DFT results

With GGA-PBEsol, we obtain for galena (PbS) in Fm-3m a bulk modulus of 60 GPa. As measured, PbS (Fm-3m) has a bulk modulus of 58.6 GPa (galena, single crystal, 298 K, adiabatic).
Calculations on AlBAs2 in #115 (+2% biaxial strain in the (001) plane) with GGA-PBEsol yield an average volume per atom of 18.4 Å³/atom.
With r²SCAN, we obtain for Ru3Rh in #221 (remark: doubtful) an alloy formation energy referenced to the Fm-3m phases of rhodium and ruthenium of -8.992 meV per atom.
Calculations on hcp rhenium (+2.4% biaxial strain in the (0001) plane) with r²SCAN yield a ρ(300 K) of 26.8 uOhm cm. Experiment gives unstrained Re (hcp, P63/mmc) a resistivity of 18.9 μΩ cm (295 K).
Calculations on MoP in P-6m2 (-1.5% uniaxial strain along [1-100]) with GGA-PBEsol yield a ρ(300 K) of 10.1 uOhm cm.
With mBJ, we obtain for Na4I3Cl in Pm-3m an average electron effective mass of 0.38 m_0.
With PET-MAD-S 1.6 (machine-learned potential), we obtain for lithium in #229 (at 1 GPa) an average volume per atom of 19.9 Å³/atom. As measured, Li (Im-3m) at ambient pressure has a volume of 21.63 Å³/atom (293 K, diffraction).
Calculations on YGaN2 in P-4m2 with LAK yield an average volume per atom of 15.1 Å³/atom.